Crystal  Space group  System  experimental value  Theory  Remark  Result
orthorhombic Sc₂Te₃  Fddd  +1.5% biaxial strain parallel to (100), zero out-of-plane strain  -  DFT-HSE06  -  mean distance to the nearest neighbour 2.910 Å; shortest distance from Te to its first shell of neighbours 2.906 Å; longest distance from Te to its first shell of neighbours 2.989 Å
Na2BaSrB2O6  Cm  -1% biaxial strain in the (100) plane  -  DFT-HSE06  -  calculated band gap 5.5 eV
tetragonal Fe₂NiSn  P4/mmm  fixed Ir₂NiSn cell  -  DFT-PBEsol  -  density of states within about 0.2 eV of the Fermi level 1.042 states/eV per atom; mean Fermi velocity 2.450 10⁵ m/s; spin polarisation near the Fermi level -40.12 %; largest spin moment on one atom 2.580 μB
trigonal GaGeP  P3m1  -  -  DFT-r2SCAN  -  hole mass (harmonic mean over directions) 0.151 m_e; median energy of the optical transitions 4.278 eV
monoclinic Rh₄Ni₃  Cm  -  -  optPBE-vdW  doubtful: it includes the strain energy of another functional's geometry  energy of formation 0.0 eV per atom
orthorhombic Ti₅CrMn₆  Immm  at 2.5 gigapascals  -  DFT-r2SCAN  -  lattice constant a 4.136 Å; lattice constant b 5.847 Å; lattice constant c 12.36 Å; density 6.898 g/cm³; mean distance to the nearest neighbour 2.485 Å; shortest distance from Mn to its first shell of neighbours 2.455 Å
gamma-ZrH  -  -  -  DFT-PBEsol  without LO-TO splitting  top optical phonon 1348 cm⁻¹
HfCo2NiSi5  P3m1  -  -  DFT-HSE06  -  density of states within about 0.2 eV of the Fermi level 0.258 states/eV per atom
orthorhombic TiRuSi  Pnma  -  TiRuSi (Ima2): volume = 14.16 Å³/atom (diffraction)  DFT-PBEsol  -  volume 14 Å³ per atom
orthorhombic Ga₃AlPSb₃  Pmm2  -  -  DFT-r2SCAN  -  mean electron mass 0.15 electron masses
ZrGaZn2  I4/mmm  -  -  PET-OMAD-S (machine-learned potential)  -  bulk modulus 93 GPa
La2Ir3PdSi4  P-4m2  -  -  vdW-DF3-opt2  -  density of states within about 0.2 eV of the Fermi level 0.618 states/eV per atom
hexagonal Nb₄GaC₂P  P-6m2  at 4.5 gigapascals  -  DFT-PBEsol  -  volume 13 Å³ per atom
hexagonal CsBrF₂  P6₃/mmc  -  -  DFT-HSE06  -  calculated band gap 4.9 eV
rhombohedral CIN  R3m  -  -  DFT (LDA)  -  volume 24 Å³ per atom
orthorhombic ScSnBr₅  Immm  -  -  HSE06+BSE  -  binding energy of the lowest direct exciton 0.474 eV; refractive index at 589 nm with excitons 2.645
monoclinic Ru₆AgCu  C2/m  -  -  DFT-HSE06  -  density of states within about 0.2 eV of the Fermi level 0.933 states/eV per atom
monoclinic ordered Sn₂Se₂.₅S₀.₅  C2/m  -  -  DFT (LDA)  -  calculated band gap 0.0 eV
monoclinic Sc₂GeO₅  C2/c  -  volume = 12.69 Å³/atom (diffraction)  rigid-ion Morse (force field)  -  volume 13 Å³ per atom
rhombohedral Zr₂V₂C₃N  R-3m  fixed Ti₂V₂C₃N cell  -  DFT-PBEsol  -  elastic constant C33 675.6 GPa; elastic constant C44 329.7 GPa; Poisson's ratio (Hill average) 0.287; longitudinal speed of sound in a polycrystal 10.17 km/s; transverse speed of sound in a polycrystal 5.555 km/s; elastic Debye temperature 882.2 K
β-O  R-3m  -  -  DFT (LDA)  -  volume 15 Å³ per atom
monoclinic TaPtS₂Te₂  P2/m  -  -  r²SCAN+D3(BJ)  -  volume 24 Å³ per atom
Cu2CdSnS2Se2  P1  P1 order with 50% unlike pairs  -  PBE0  doubtful: it includes the strain energy of another functional's geometry  energy relative to the C2 order 21.60 meV/atom
Si2CGe  Pmc21  -1.5% biaxial strain in the (100) plane, other dimensions held  -  DFT-PBEsol  -  density of states within about 0.2 eV of the Fermi level 0.069 states/eV per atom; energy relative to the unstrained cell 7.095 meV/atom; mean in-plane stress, positive in tension -5.211 GPa
tetragonal Cu₂In₂O₂SSe  P4mm  -  -  HSE06+D3(BJ)  -  calculated band gap 0.0 eV
hexagonal BaPd₃Ni₂  P6/mmm  -  -  PET-OMat-S (machine-learned potential)  without LO-TO splitting  top optical phonon 233 cm⁻¹
V5Ni  P63/mmc  -  -  OFR2  -  density of states within about 0.4 eV of the Fermi level 1.187 states/eV per atom
orthorhombic ScInGa₂S₆  Imm2  -  -  r²SCANh  -  volume 21 Å³ per atom
cubic HfFe₄Pd  F-43m  -  -  PET-OMat-S (machine-learned potential)  -  energy of formation -0.2 eV per atom
orthorhombic Rb₂FeO₄  Cmcm  without spin polarization  -  DFT-PBEsol  doubtful  energy relative to the ferromagnetic start 529.6 meV per Fe atom
orthorhombic Ag₄Co  Ibam  ε_[100] = +0.75%, uniaxial  -  DFT-r2SCAN  -  net moment 0.4 μB per atom
tetragonal BaMn₂Al₂  I4/mmm  -  -  optB86b-vdW  doubtful: it includes the strain energy of another functional's geometry  energy of formation 0.2 eV per atom